Relaxed structures from a DFT study of interstitial Cr in SrBi2Ta2O9 (Cmc21)

They can include metastable forms and reference structures, such as a clean host or a free molecule. Learned potentials proposed many of the starting structures, and made any amorphous part.

A periodic cell (Bi16CrO72Sr8Ta16, charge +2, net moment 4 μB), relaxed in HSE06 with forces of up to 0.11 eV/Å left:
113
Lattice="0 0 -11.1166 0 11.1055 -5.5583 12.5713 -2.7764 0" pbc="T T T"
O 10.409 8.398 -15.501
O 1.699 8.38 -15.416
O 6.288 8.424 -15.122
O 3.929 7.338 -14.157
O 0.02 6.737 -14.099
Ta 10.482 4.2 -14.021
O 8.644 4.529 -13.954
Ta 2.09 6.969 -13.996
Sr 0.003 9.725 -14.027
Bi 7.46 6.672 -13.48
Bi 5.07 9.534 -13.475
O 10.536 2.736 -12.708
O 2.088 5.524 -12.702
O 10.421 8.279 -12.726
O 1.801 2.76 -12.618
O 10.91 5.523 -12.634
O 1.712 8.312 -12.621
O 6.067 5.449 -12.466
O 6.045 2.732 -12.357
O 6.277 8.21 -12.31
O 8.67 1.074 -11.357
O 0.037 4.388 -11.285
O 8.686 6.439 -11.327
O 12.534 7.22 -11.298
O 3.941 9.458 -11.299
Sr 0.033 1.384 -11.217
Ta 10.53 1.352 -11.242
O 3.973 3.987 -11.175
Ta 2.111 4.18 -11.204
Sr 0.031 6.918 -11.239
Ta 10.589 6.999 -11.241
Ta 2.106 9.724 -11.22
Cr 5.976 4.191 -10.977
Bi 8.643 4.325 -10.892
Bi 7.561 -1.248 -10.678
Bi 4.948 7.204 -10.708
Bi 4.939 1.333 -10.613
O 10.51 2.835 -9.952
O 10.895 0.038 -9.861
O 2.08 0.061 -9.944
O 2.054 5.645 -9.915
O 10.901 5.589 -9.89
O 1.669 8.384 -9.859
O 10.443 8.412 -9.936
O 1.733 2.816 -9.843
O 6.093 2.829 -9.612
O 6.044 5.63 -9.626
O 6.265 8.445 -9.551
O 6.28 0.049 -9.532
O 8.718 4.545 -8.762
O 8.644 -0.956 -8.583
O 12.542 -1.632 -8.536
Ta 10.487 -1.355 -8.45
O 3.922 1.619 -8.503
O 12.552 3.926 -8.507
O 3.908 7.402 -8.525
Ta 2.061 1.391 -8.434
Sr 0.027 4.168 -8.438
Ta 10.603 4.183 -8.381
Ta 2.1 6.977 -8.437
Sr 0.012 9.774 -8.417
Bi 7.415 6.703 -8.048
Bi 7.596 1.176 -7.885
Bi 4.966 3.892 -7.904
Bi 5.017 9.518 -7.903
O 10.444 2.733 -7.157
O 2.108 5.517 -7.155
O 10.48 8.285 -7.174
O 2.015 -0.059 -7.15
O 10.884 -0.033 -7.08
O 1.696 2.746 -7.08
O 10.883 5.527 -7.069
O 1.647 8.303 -7.074
O 6.346 -0.142 -6.765
O 6.297 2.644 -6.77
O 6.295 5.343 -6.844
O 6.264 8.178 -6.805
O 8.624 6.556 -5.867
O 8.66 1.012 -5.83
O 12.559 1.648 -5.762
O 3.914 9.339 -5.782
O 3.913 3.762 -5.73
Ta 2.088 4.171 -5.661
Ta 10.433 6.965 -5.669
O 12.552 7.192 -5.72
Ta 2.059 9.712 -5.671
Sr 0.025 1.422 -5.647
Ta 10.505 1.378 -5.648
Sr 0.015 6.949 -5.607
Bi 7.49 4.334 -5.255
Bi 5.027 1.479 -5.179
Bi 7.546 -1.202 -5.115
Bi 4.99 7.164 -5.148
O 2.038 0.067 -4.38
O 10.467 2.836 -4.372
O 2.099 5.615 -4.37
O 10.887 0.048 -4.295
O 1.663 2.841 -4.29
O 10.823 5.599 -4.306
O 6.237 2.896 -4.062
O 6.261 5.619 -4.056
O 6.312 0.131 -3.989
O 3.921 1.74 -3.114
Ta 10.476 -1.352 -2.876
O 8.654 -0.918 -2.947
O 0.007 1.185 -2.942
Ta 2.075 1.415 -2.895
Sr 0.027 4.206 -2.862
Bi 4.929 3.954 -2.685
Bi 7.488 1.221 -2.289
O 2.094 -0.046 -1.607
O 10.916 -0.031 -1.51
O 6.276 -0.105 -1.154

A periodic cell (Bi16CrO72Sr8Ta16, charge +1, net moment 3 μB), relaxed in HSE06 with forces of up to 0.14 eV/Å left:
113
Lattice="0 0 -11.1166 0 11.1055 -5.5583 12.5713 -2.7764 0" pbc="T T T"
O 10.414 8.356 -15.473
O 1.704 8.382 -15.416
O 6.281 8.447 -15.132
O 3.928 7.351 -14.161
O 0.033 6.731 -14.114
Ta 10.495 4.194 -13.999
Ta 2.089 6.968 -14
Sr 12.57 6.954 -14.038
O 8.653 4.508 -13.891
Bi 7.44 6.697 -13.45
Bi 5.052 9.553 -13.475
O 10.622 2.704 -12.717
O 2.1 5.515 -12.714
O 10.965 5.552 -12.659
O 10.449 8.304 -12.698
O 1.78 2.744 -12.626
O 1.704 8.3 -12.622
O 6.011 5.495 -12.458
O 6.06 2.729 -12.353
O 6.262 8.234 -12.316
O 8.695 6.47 -11.364
O 8.683 1.116 -11.347
O 0.056 4.365 -11.303
O 12.553 7.237 -11.306
O 3.931 9.456 -11.321
Sr 0.026 1.37 -11.225
Ta 10.548 1.359 -11.229
O 3.951 3.907 -11.233
Ta 2.103 4.173 -11.211
Sr 0.023 6.909 -11.233
Ta 10.586 6.973 -11.233
Ta 2.085 9.726 -11.225
Cr 6.023 4.233 -10.951
Bi 8.6 4.292 -10.997
Bi 7.559 -1.227 -10.677
Bi 4.903 7.226 -10.709
Bi 4.928 1.38 -10.626
O 2.081 0.069 -9.953
O 10.906 -0.021 -9.896
O 2.081 5.641 -9.926
O 10.976 5.616 -9.858
O 1.671 8.382 -9.866
O 10.447 8.395 -9.928
O 10.652 2.715 -9.84
O 1.727 2.817 -9.84
O 6.069 2.849 -9.584
O 5.972 5.657 -9.573
O 6.255 8.453 -9.569
O 6.285 0.081 -9.542
O 8.738 4.534 -8.768
O 8.643 -0.958 -8.586
O 12.548 -1.634 -8.529
Ta 10.483 -1.363 -8.454
O 3.915 1.629 -8.505
O 0.019 6.715 -8.475
O 3.895 7.436 -8.535
Ta 2.052 1.393 -8.435
Sr 0.006 4.177 -8.448
Ta 10.581 4.186 -8.416
Ta 2.082 6.972 -8.433
Sr 0.011 9.762 -8.409
Bi 7.399 6.669 -8.087
Bi 7.58 1.2 -7.894
Bi 4.944 3.895 -7.906
Bi 5.015 9.513 -7.904
O 2.03 -0.069 -7.168
O 2.138 5.502 -7.161
O 10.479 8.288 -7.156
O 10.879 -0.01 -7.101
O 1.691 2.741 -7.076
O 10.455 2.778 -7.108
O 10.888 5.527 -7.076
O 1.666 8.299 -7.063
O 6.339 -0.13 -6.777
O 6.283 2.646 -6.764
O 6.293 5.331 -6.841
O 6.26 8.165 -6.823
O 8.62 6.541 -5.857
O 8.655 1.02 -5.83
O 12.563 1.65 -5.758
O 3.92 9.347 -5.781
Sr 0 1.42 -5.655
Ta 10.496 1.391 -5.654
O 3.906 3.743 -5.705
Ta 2.083 4.168 -5.66
Ta 10.423 6.943 -5.675
O 12.557 7.18 -5.714
Ta 2.063 9.712 -5.67
Sr 12.569 4.175 -5.624
Bi 5.013 1.498 -5.166
Bi 7.486 4.343 -5.247
Bi 7.543 -1.189 -5.118
Bi 4.998 7.17 -5.148
O 2.054 0.07 -4.39
O 2.109 5.614 -4.377
O 10.883 0.039 -4.305
O 1.656 2.835 -4.291
O 10.461 2.818 -4.342
O 10.814 5.568 -4.311
O 6.261 5.629 -4.056
O 6.315 0.144 -3.991
O 6.226 2.906 -4.045
O 3.915 1.745 -3.097
O 8.65 -0.933 -2.961
O 0.005 1.17 -2.952
Ta 10.472 -1.356 -2.877
Ta 2.064 1.409 -2.898
Sr 0.016 4.199 -2.868
Bi 4.905 3.952 -2.633
Bi 7.482 1.241 -2.293
O 2.088 -0.055 -1.614
O 10.913 -0.044 -1.513
O 6.287 -0.1 -1.16

A periodic cell (Bi16CrO72Sr8Ta16, net moment 2 μB), relaxed in HSE06 with forces of up to 0.11 eV/Å left:
113
Lattice="0 0 -11.1166 0 11.1055 -5.5583 12.5713 -2.7764 0" pbc="T T T"
O 1.688 8.35 -15.441
O 10.53 8.364 -15.442
O 6.294 8.445 -15.078
O 3.921 7.329 -14.156
O 8.663 4.56 -14.061
O 0.04 6.694 -14.099
Ta 10.48 4.165 -14.04
Ta 2.071 6.947 -14.018
Sr 0.007 9.747 -14.042
Bi 5.02 4.011 -13.502
Bi 7.54 6.747 -13.52
Bi 5.06 9.552 -13.492
O 1.664 2.732 -12.661
O 10.528 2.766 -12.682
O 2.124 5.509 -12.717
O 10.95 5.53 -12.671
O 1.692 8.303 -12.652
O 10.534 8.331 -12.693
O 6.264 5.449 -12.389
O 6.26 2.702 -12.341
O 6.268 8.196 -12.332
O 8.663 1.063 -11.385
O 3.909 3.767 -11.362
O 8.661 6.537 -11.45
Ta 10.487 6.926 -11.359
O 3.947 9.387 -11.365
Ta 10.498 1.367 -11.279
O 0.034 4.417 -11.319
Ta 2.116 9.702 -11.262
Sr 12.567 -1.43 -11.234
Ta 2.076 4.148 -11.242
Sr 0.004 6.935 -11.214
O 12.56 7.151 -11.216
Bi 7.49 -1.232 -10.759
Bi 7.516 4.273 -10.764
Bi 5.047 7.122 -10.785
Bi 5.018 1.587 -10.724
O 2.045 0.033 -9.924
O 10.899 0.029 -9.885
O 1.689 2.793 -9.88
O 10.566 2.776 -9.911
O 2.096 5.572 -9.921
O 1.784 8.314 -9.894
O 10.316 8.348 -9.908
O 10.765 5.613 -9.832
O 6.279 5.631 -9.71
O 6.275 0.104 -9.573
O 6.277 2.855 -9.572
O 6.276 8.443 -9.555
O 3.907 1.741 -8.564
O 8.614 4.359 -8.63
Ta 10.489 -1.327 -8.481
O 8.658 -1.009 -8.545
O 0.012 1.163 -8.525
Ta 2.059 1.414 -8.457
Ta 10.447 4.086 -8.485
Sr 0.009 4.2 -8.47
O -0.001 6.773 -8.493
Ta 2.155 6.926 -8.456
Cr 10.045 6.952 -8.506
O 3.972 7.279 -8.52
Sr 0.304 9.695 -8.474
Bi 7.234 6.835 -8.063
Bi 7.523 1.185 -7.98
Bi 4.983 3.909 -7.87
Bi 4.998 9.614 -7.859
O 2.11 5.47 -7.166
O 2.054 -0.051 -7.149
O 10.916 0.001 -7.094
O 1.663 2.737 -7.092
O 10.508 2.754 -7.099
O 10.709 5.605 -7.149
O 1.77 8.27 -7.08
O 10.322 8.334 -7.092
O 6.333 -0.154 -6.798
O 6.244 2.569 -6.8
O 6.201 5.302 -6.674
O 6.279 8.421 -6.647
O 8.663 0.988 -5.77
O 3.888 3.699 -5.814
O 12.56 7.143 -5.807
O 3.924 9.428 -5.778
Sr 0.003 1.35 -5.697
Ta 10.487 1.365 -5.684
Ta 2.058 4.151 -5.676
Sr 12.556 4.18 -5.716
O 0.025 4.429 -5.732
Ta 2.07 9.71 -5.66
O 8.596 6.568 -5.557
Ta 10.403 6.927 -5.609
Bi 7.5 4.377 -5.193
Bi 7.555 -1.184 -5.139
Bi 5.026 1.552 -5.146
Bi 5.021 7.138 -5.081
O 2.081 0.012 -4.358
O 2.139 5.581 -4.374
O 10.931 0.021 -4.321
O 1.658 2.78 -4.313
O 10.493 2.791 -4.334
O 10.91 5.558 -4.315
O 6.307 0.128 -4.004
O 6.235 2.9 -4.013
O 6.261 5.663 -3.982
O 12.524 -1.701 -2.965
O 8.66 -0.89 -3.007
O 3.912 1.73 -2.998
Ta 10.497 -1.312 -2.921
Ta 2.086 1.413 -2.904
Sr 0.007 4.206 -2.902
Bi 7.539 1.25 -2.403
O 2.082 -0.054 -1.605
O 10.929 -0.009 -1.534
O 6.279 -0.031 -1.24

A periodic cell (Bi16CrO72Sr8Ta16, charge +6), relaxed in DD-RSH-CAM with forces of up to 0.20 eV/Å left:
113
Lattice="0 0 -11.1166 0 11.1055 -5.5583 12.5713 -2.7764 0" pbc="T T T"
O 10.491 8.406 -15.478
O 1.683 8.388 -15.433
O 6.295 8.384 -15.049
O 8.66 4.506 -14.205
O 3.909 7.332 -14.166
O 0.001 6.769 -14.075
Ta 10.516 4.206 -14.018
Ta 2.069 6.999 -13.991
Sr 0.012 9.761 -14.028
Bi 5.089 9.498 -13.533
Bi 7.4 6.626 -13.421
O 10.5 2.785 -12.664
O 2.084 5.578 -12.675
O 10.809 5.564 -12.679
O 10.519 8.344 -12.714
O 1.894 2.828 -12.626
O 6.147 5.095 -12.563
O 1.703 8.354 -12.636
O 5.707 2.824 -12.355
O 6.174 8.105 -12.328
O 8.664 0.969 -11.351
O 0.047 4.429 -11.295
O 8.654 6.584 -11.344
Ta 10.552 7.089 -11.278
Sr 0.061 1.397 -11.217
Ta 10.447 1.38 -11.232
Ta 1.906 4.247 -11.207
Sr 12.55 4.237 -11.232
O 12.514 7.133 -11.243
O 3.91 9.336 -11.225
Ta 2.053 9.733 -11.209
Cr 5.625 4.063 -11.084
O 4.054 4.312 -11.016
Bi 8.716 4.524 -10.708
Bi 4.818 7.42 -10.708
Bi 7.595 -1.297 -10.604
Bi 4.834 1.04 -10.645
O 6.354 5.216 -10.199
O 5.996 2.816 -10.021
O 10.667 5.477 -10.02
O 2.022 0.055 -9.94
O 10.941 0.073 -9.878
O 10.439 2.833 -9.933
O 1.785 2.85 -9.879
O 1.99 5.658 -9.888
O 1.675 8.39 -9.86
O 10.497 8.404 -9.897
O 6.22 8.461 -9.567
O 6.241 -0.029 -9.523
O 8.688 -0.959 -8.6
O 3.938 1.532 -8.644
O 8.691 4.544 -8.617
Ta 10.545 -1.291 -8.477
O 0.019 1.213 -8.539
O 12.518 4.012 -8.55
O 3.896 7.377 -8.521
Ta 2.078 1.405 -8.437
Sr 0.046 4.199 -8.405
Ta 2.079 7.002 -8.427
Sr 0.018 9.791 -8.428
Ta 10.599 4.17 -8.322
Bi 7.641 1.109 -7.787
Bi 5.032 9.486 -7.824
Bi 7.596 6.766 -7.694
Bi 4.968 3.927 -7.642
O 10.489 8.334 -7.154
O 2.007 -0.021 -7.109
O 10.904 0 -7.096
O 10.521 2.745 -7.116
O 1.783 2.779 -7.103
O 2.022 5.571 -7.131
O 10.879 5.572 -7.097
O 1.661 8.35 -7.08
O 6.238 2.518 -6.792
O 6.305 5.373 -6.81
O 6.408 -0.263 -6.738
O 6.286 8.193 -6.704
O 8.649 6.625 -5.856
O 8.68 1.025 -5.842
O 3.938 3.904 -5.777
O 0.021 4.383 -5.763
O 12.533 7.21 -5.755
Sr 0.058 1.435 -5.667
Ta 2.038 4.2 -5.652
O 3.928 9.462 -5.737
Ta 2.062 9.719 -5.668
Ta 10.525 1.363 -5.63
Sr 0.029 6.951 -5.61
Ta 10.542 6.989 -5.638
Bi 5.098 1.333 -5.175
Bi 7.573 -1.321 -5.091
Bi 7.605 4.286 -5.066
Bi 4.997 7.109 -5.069
O 1.994 0.063 -4.359
O 10.544 2.799 -4.352
O 10.905 0.03 -4.314
O 1.703 2.851 -4.305
O 2.054 5.611 -4.341
O 10.861 5.604 -4.336
O 6.214 2.875 -4.103
O 6.257 5.603 -4.051
O 6.401 0.089 -4.014
O 3.929 1.728 -3.17
O 8.685 -0.85 -2.925
O 0.015 1.25 -2.907
Ta 2.097 1.425 -2.892
Bi 4.837 3.91 -2.903
Sr 0.021 4.224 -2.905
Ta 10.557 -1.329 -2.844
Bi 7.618 0.995 -2.339
O 2.071 0.007 -1.585
O 10.933 0.034 -1.52
O 6.313 -0.137 -1.161

A periodic cell (Bi16CrO72Sr8Ta16, charge +5, net moment 1 μB), relaxed in DD-RSH-CAM with forces of up to 0.25 eV/Å left:
113
Lattice="0 0 -11.1166 0 11.1055 -5.5583 12.5713 -2.7764 0" pbc="T T T"
O 10.493 8.391 -15.478
O 1.674 8.382 -15.436
O 6.291 8.38 -15.047
O 8.656 4.519 -14.198
O 3.9 7.34 -14.165
O 12.57 3.985 -14.08
Ta 10.505 4.203 -14.001
Ta 2.061 6.989 -13.998
Sr 0.009 9.751 -14.015
Bi 7.41 6.637 -13.463
Bi 5.08 9.488 -13.491
O 10.501 2.774 -12.669
O 2.062 5.566 -12.685
O 10.826 5.561 -12.674
O 10.52 8.333 -12.702
O 1.882 2.819 -12.63
O 6.095 5.184 -12.556
O 1.699 8.346 -12.638
O 5.686 2.828 -12.384
O 6.206 8.11 -12.325
O 8.656 0.964 -11.348
O 0.024 4.425 -11.298
O 8.652 6.585 -11.334
O 12.524 7.137 -11.25
O 3.927 9.328 -11.258
Sr 0.047 1.393 -11.217
Ta 10.438 1.393 -11.214
Cr 5.552 4.111 -11.168
Ta 1.884 4.24 -11.211
Sr 12.536 4.238 -11.225
Ta 10.565 7.048 -11.247
Ta 2.088 9.715 -11.215
O 3.988 4.33 -11.003
Bi 4.937 7.335 -10.68
Bi 7.602 -1.294 -10.587
Bi 4.91 1.144 -10.613
Bi 8.428 4.592 -10.617
O 6.393 5.301 -10.11
O 6.019 2.866 -9.989
O 10.718 5.528 -9.958
O 2.042 0.044 -9.932
O 10.926 0.058 -9.88
O 1.762 2.839 -9.883
O 10.458 2.815 -9.906
O 1.964 5.651 -9.891
O 1.687 8.385 -9.861
O 10.495 8.41 -9.897
O 6.28 -0.005 -9.504
O 6.26 8.463 -9.545
O 8.685 -0.987 -8.593
O 3.934 1.586 -8.603
O 8.697 4.594 -8.555
Ta 10.55 -1.319 -8.463
O 0.011 1.194 -8.543
O 12.53 4.008 -8.543
O 3.909 7.353 -8.512
Ta 2.08 1.399 -8.439
Sr 0.027 4.199 -8.406
Ta 10.61 4.18 -8.354
Ta 2.088 6.996 -8.432
Sr 0.019 9.779 -8.441
Bi 7.661 1.102 -7.805
Bi 5.025 9.486 -7.813
Bi 5.008 3.92 -7.729
Bi 7.597 6.767 -7.697
O 10.487 8.332 -7.152
O 2.019 -0.026 -7.113
O 10.901 -0.004 -7.099
O 1.746 2.77 -7.106
O 10.522 2.756 -7.116
O 2.019 5.562 -7.135
O 10.898 5.565 -7.088
O 1.655 8.342 -7.088
O 6.259 2.519 -6.829
O 6.325 5.36 -6.81
O 6.413 -0.251 -6.736
O 6.274 8.186 -6.696
O 8.686 1.013 -5.835
O 3.931 3.872 -5.82
O 0.016 4.387 -5.76
O 8.653 6.611 -5.847
O 12.543 7.211 -5.754
O 3.915 9.37 -5.764
Sr 0.051 1.418 -5.668
Ta 2.055 4.187 -5.669
Ta 2.064 9.716 -5.672
Ta 10.532 1.374 -5.636
Sr 0.023 6.942 -5.62
Ta 10.549 6.973 -5.643
Bi 5.111 1.337 -5.21
Bi 7.598 -1.296 -5.084
Bi 7.612 4.299 -5.099
Bi 4.981 7.126 -5.081
O 2.003 0.052 -4.359
O 10.908 0.031 -4.315
O 1.699 2.844 -4.31
O 10.534 2.8 -4.347
O 2.065 5.603 -4.349
O 10.864 5.598 -4.332
O 6.218 2.878 -4.139
O 6.27 5.599 -4.059
O 6.404 0.1 -4.023
O 3.925 1.732 -3.195
Bi 4.832 3.906 -2.95
O 8.684 -0.843 -2.929
O 0.016 1.239 -2.907
Ta 2.101 1.418 -2.903
Sr 0.014 4.22 -2.914
Ta 10.562 -1.327 -2.844
Bi 7.616 0.996 -2.333
O 2.089 0 -1.586
O 10.927 0.029 -1.518
O 6.311 -0.139 -1.16

A periodic cell (Bi16CrO72Sr8Ta16, charge +4, net moment 2 μB), relaxed in DD-RSH-CAM with forces of up to 0.19 eV/Å left:
113
Lattice="0 0 -11.1166 0 11.1055 -5.5583 12.5713 -2.7764 0" pbc="T T T"
O 10.475 8.407 -15.495
O 1.676 8.396 -15.444
O 6.314 8.364 -15.064
O 8.661 4.478 -14.233
O 3.904 7.333 -14.175
O 12.569 4.017 -14.094
Ta 10.518 4.215 -14.022
Ta 2.067 6.994 -14.011
Sr 0.015 9.769 -14.021
Bi 7.443 6.609 -13.503
Bi 5.067 9.434 -13.439
O 1.847 2.817 -12.659
O 10.549 2.795 -12.687
O 2.024 5.58 -12.704
O 10.786 5.577 -12.688
O 10.53 8.338 -12.721
O 1.715 8.358 -12.654
O 5.733 2.597 -12.477
O 6.324 5.063 -12.524
O 6.176 8.001 -12.344
O 8.654 1.056 -11.398
O 0.049 4.419 -11.273
O 8.643 6.652 -11.283
Ta 10.564 7.072 -11.266
O 12.508 7.108 -11.25
O 3.938 9.494 -11.328
Sr 0.045 1.435 -11.223
Ta 10.452 1.423 -11.235
Cr 5.688 4.064 -11.181
Ta 1.993 4.239 -11.219
O 3.97 4.178 -11.229
Sr 12.555 4.227 -11.241
Ta 2.109 9.729 -11.235
Bi 7.581 -1.319 -10.587
Bi 4.936 1.141 -10.636
Bi 8.469 4.676 -10.567
Bi 5.036 7.162 -10.616
O 6.12 2.839 -9.996
O 6.273 5.44 -9.977
O 10.663 5.518 -9.978
O 2.05 0.058 -9.937
O 10.884 0.081 -9.89
O 1.785 2.843 -9.887
O 10.42 2.851 -9.926
O 2.026 5.656 -9.899
O 1.732 8.392 -9.874
O 10.521 8.427 -9.915
O 6.304 -0.001 -9.515
O 6.281 8.434 -9.523
O 12.56 -1.554 -8.587
O 8.676 -0.991 -8.587
O 12.532 4.022 -8.597
Ta 10.55 -1.301 -8.481
Ta 2.093 1.414 -8.452
O 3.934 1.595 -8.548
O 8.695 4.614 -8.5
O 3.932 7.332 -8.456
Sr 0.016 9.79 -8.461
Sr 0.041 4.202 -8.448
Ta 10.619 4.184 -8.354
Ta 2.103 7.007 -8.445
Bi 7.665 1.07 -7.831
Bi 5.01 3.93 -7.758
Bi 5.004 9.451 -7.812
Bi 7.591 6.757 -7.706
O 1.982 5.579 -7.151
O 10.501 8.331 -7.173
O 1.946 -0.005 -7.128
O 10.897 0.001 -7.107
O 1.726 2.783 -7.118
O 10.544 2.758 -7.137
O 10.925 5.57 -7.095
O 1.65 8.353 -7.103
O 6.251 2.513 -6.855
O 6.309 5.368 -6.799
O 6.398 -0.239 -6.733
O 6.273 8.186 -6.692
O 8.694 1.042 -5.851
O 3.915 3.91 -5.864
O 8.671 6.622 -5.862
O 0.008 4.391 -5.773
O 12.552 7.236 -5.757
O 3.906 9.394 -5.791
Sr 0.048 1.423 -5.679
Ta 2.046 4.194 -5.685
Ta 10.549 6.989 -5.656
Ta 2.058 9.727 -5.677
Ta 10.535 1.379 -5.64
Sr 0.034 6.943 -5.629
Bi 5.127 1.265 -5.313
Bi 7.58 4.261 -5.098
Bi 5.012 7.079 -5.076
Bi 7.621 -1.287 -4.983
O 1.962 0.058 -4.375
O 10.55 2.82 -4.371
O 2.052 5.622 -4.368
O 10.902 0.042 -4.316
O 1.697 2.864 -4.327
O 10.873 5.618 -4.342
O 6.193 2.847 -4.172
O 6.311 5.628 -4.064
O 6.371 0.109 -4.012
O 3.888 1.718 -3.226
O 8.668 -0.907 -2.971
O 0.018 1.25 -2.925
Ta 2.041 1.411 -2.911
Bi 4.764 3.706 -2.886
Sr 0.022 4.232 -2.889
Ta 10.518 -1.311 -2.85
Bi 7.453 1.166 -2.256
O 2.078 0.004 -1.6
O 10.913 0.031 -1.525
O 6.277 -0.142 -1.126

A periodic cell (Bi16CrO72Sr8Ta16, charge +2, net moment 4 μB), relaxed in DD-RSH-CAM with forces of up to 0.11 eV/Å left:
113
Lattice="0 0 -11.1166 0 11.1055 -5.5583 12.5713 -2.7764 0" pbc="T T T"
O 10.447 8.372 -15.489
O 1.689 8.37 -15.44
O 6.257 8.444 -15.116
O 3.9 7.325 -14.173
O 0.02 6.753 -14.112
Ta 10.498 4.204 -14.034
O 8.668 4.532 -14.026
Ta 2.064 6.974 -14.002
Sr 0.002 9.73 -14.048
Bi 7.438 6.676 -13.445
Bi 5.07 9.524 -13.408
O 10.564 2.761 -12.703
O 2.047 5.548 -12.694
O 10.914 5.54 -12.665
O 10.466 8.306 -12.714
O 1.796 2.781 -12.644
O 1.704 8.331 -12.645
O 6.108 5.393 -12.474
O 6.031 2.729 -12.34
O 6.241 8.166 -12.31
O 8.695 1.084 -11.379
Ta 10.55 1.36 -11.25
O 0.036 4.379 -11.293
O 8.711 6.432 -11.339
Sr 0.034 6.921 -11.253
Ta 10.603 7.003 -11.25
O 12.537 7.205 -11.303
O 3.917 9.478 -11.327
Sr 0.032 1.385 -11.238
O 3.963 4.018 -11.215
Ta 2.106 4.186 -11.212
Ta 2.088 9.726 -11.227
Cr 5.962 4.191 -10.954
Bi 8.667 4.342 -10.889
Bi 7.554 -1.249 -10.611
Bi 4.943 7.201 -10.644
Bi 4.922 1.319 -10.524
O 2.045 0.041 -9.936
O 10.897 0.028 -9.887
O 1.739 2.808 -9.871
O 10.535 2.822 -9.946
O 2.029 5.626 -9.903
O 10.906 5.572 -9.921
O 1.672 8.377 -9.881
O 10.484 8.391 -9.924
O 6.041 2.835 -9.595
O 6.051 5.648 -9.631
O 6.294 0.061 -9.509
O 6.235 8.473 -9.541
O 8.754 4.544 -8.786
O 12.547 -1.613 -8.558
O 8.664 -0.979 -8.603
Ta 10.503 -1.349 -8.462
O 3.897 1.585 -8.527
O 12.559 3.941 -8.528
Sr 0.032 4.172 -8.458
O 3.885 7.397 -8.538
Ta 2.031 1.391 -8.442
Ta 10.623 4.184 -8.386
Ta 2.081 6.98 -8.443
Sr 0.012 9.781 -8.437
Bi 7.4 6.691 -7.996
Bi 4.986 3.878 -7.854
Bi 7.596 1.173 -7.822
Bi 5.01 9.514 -7.837
O 10.515 8.311 -7.159
O 1.974 -0.031 -7.137
O 10.893 -0.02 -7.107
O 1.695 2.76 -7.106
O 10.488 2.758 -7.147
O 2.07 5.543 -7.142
O 10.9 5.541 -7.099
O 1.638 8.318 -7.099
O 6.375 -0.182 -6.754
O 6.267 2.59 -6.764
O 6.335 5.291 -6.841
O 6.219 8.13 -6.806
O 8.651 6.559 -5.889
O 8.686 1.019 -5.842
O 12.562 1.628 -5.776
O 3.89 3.78 -5.757
O 3.889 9.342 -5.799
Sr 0.027 1.42 -5.662
Ta 10.526 1.377 -5.656
Ta 2.074 4.173 -5.668
Ta 10.453 6.962 -5.682
O 12.555 7.183 -5.738
Ta 2.038 9.713 -5.679
Sr 0.019 6.943 -5.621
Bi 7.501 4.357 -5.179
Bi 5.034 1.475 -5.139
Bi 4.969 7.167 -5.087
Bi 7.541 -1.2 -5.045
O 2.015 0.053 -4.369
O 10.51 2.816 -4.368
O 2.065 5.594 -4.358
O 10.895 0.035 -4.32
O 1.661 2.832 -4.313
O 10.843 5.587 -4.337
O 6.193 2.937 -4.064
O 6.284 5.665 -4.054
O 6.339 0.167 -3.99
O 3.901 1.751 -3.119
O 8.678 -0.929 -2.973
O 0.011 1.204 -2.95
Ta 10.496 -1.35 -2.883
Ta 2.058 1.417 -2.901
Sr 0.028 4.211 -2.877
Bi 4.915 3.917 -2.638
Bi 7.486 1.213 -2.22
O 2.062 -0.021 -1.597
O 10.92 -0.012 -1.537
O 6.308 -0.143 -1.148
